DFT results

Li2CuO2 in C2/m, Fe substituting for Cu, site fraction 1/5 by PBEsol -> net spin magnetization integrated over the cell 2.66 Bohr magnetons, maximum local spin moment 2.440 Bohr magnetons
In2GaSe3 in Cm, sheet, 1L nanosheet by PBE+D3(BJ) (remark: doubtful) -> electron affinity (EA) 4.27 eV
(100) Pd4ZnAl surface in Pmn21, film 8.1 angstroms in thickness by PBEsol -> average nearest-neighbor distance 2.516 angstrom, film thickness t from the outermost nuclear positions 6.273 angstrom, shortest interatomic distance 2.468 angstrom
In4ScAlN6 in Cm by SCAN -> theoretical Eg 0.98 eV
GaAlN2 in P4/mmm, (110) surface, 4.1 Å film by HSE06@PBE -> IP 5.16 eV
Hf6CN5 in P-3m1, S substituting for N (site 1 of 3), 1 in 15 by PBE -> average DOS within approximately ±0.4 eV of the Fermi level 0.277 states/eV per atom
Sr6GaBiO2 in P4/mmm by r2SCAN+rVV10 -> theoretical Eg 0.00 eV
CuTe, sheet by r2SCAN -> average DOS within approximately ±0.4 eV of the Fermi level 0.339 states/eV per atom
(010) ordered Cd0.5Zn0.5S0.5Se0.5 surface in Pmc21, film 14.1 angstroms in thickness by PET-MAD-S 1.6+D3(BJ) (machine-learned potential) -> surface energy 0.56 J/m^2
CaF2 in Fm-3m by HSE06@PBE -> theoretical Eg 9.19 eV [measured: band gap 12.0 eV]
(110) alpha-CsCl surface in Pm-3m, film 8.4 angstroms in thickness by PBE+D4 -> electron affinity (EA) 1.10 eV
PtPdSi2 in Pmn21, neutral Pd antisite on the Pt site, supercell of 32 atoms by PBEsol -> average DOS within approximately ±0.4 eV of the Fermi level 0.277 states/eV per atom
ordered W0.25Mo0.75Se0.5Te1.5, sheet by r2SCAN (remark: doubtful) -> vacuum work function 5.08 eV
monoclinic As2Te3, sheet, 1L nanosheet by r2SCAN+D3(BJ) -> cleavage energy 0.41 J/m^2
Mo3Ru3Co in R3m by LDA (remark: doubtful: it includes the strain energy of another functional's geometry) -> ΔEf 0.18 eV per atom
LaPd2In in P63/mmc, (10-10) surface, 4.0 Å film by SevenNet-l3i5 (machine-learned potential) -> surface energy 1.09 J/m^2
HfTaN2 in Amm2, Zr substituting for Hf (site 2 of 2), 8.33% Zr doping by PBEsol -> average DOS within approximately ±0.4 eV of the Fermi level 0.322 states/eV per atom
(110) ZrGeTe4 surface in Cmc21, film 3.9 angstroms in thickness by PBE0@PBE -> theoretical Eg 2.81 eV [measured: ZrGeTe4 (Cmc21): optical gap 0.5 eV (roughly, an indirect gap, at room temperature, from a Tauc plot, on bulk flakes)]
MgHg2 in I4/mmm, (110) surface, 10.8 Å film by PBE (remark: doubtful: it includes the strain energy of another functional's geometry) -> surface energy 0.19 J/m^2
Ti6GaAl5 in C2/m by PBEsol -> bulk elastic modulus 122 GPa
TiCrC2 in R-3m, (11-20) surface, 4.4 Å film by r2SCAN -> average DOS within approximately ±0.2 eV of the Fermi level 0.516 states/eV per atom
LiBC5 in Amm2, neutral vacant C site (site 3 of 3), supercell of 28 atoms by PBEsol -> average DOS within approximately ±0.4 eV of the Fermi level 0.113 states/eV per atom
(11-20) ordered AlP0.2As0.6Sb0.2 surface in R3m, film 4.0 angstroms in thickness by PBE+D3(BJ) -> theoretical Eg 1.94 eV
ordered Mg0.25Cd0.5Zn0.25Se in P1, Al substituting for Cd (site 2 of 2), site fraction 1/8 by LDA -> theoretical widest gap in the density of states around EF 0.893 eV, theoretical energy separation between the highest filled and lowest empty states 0.000 eV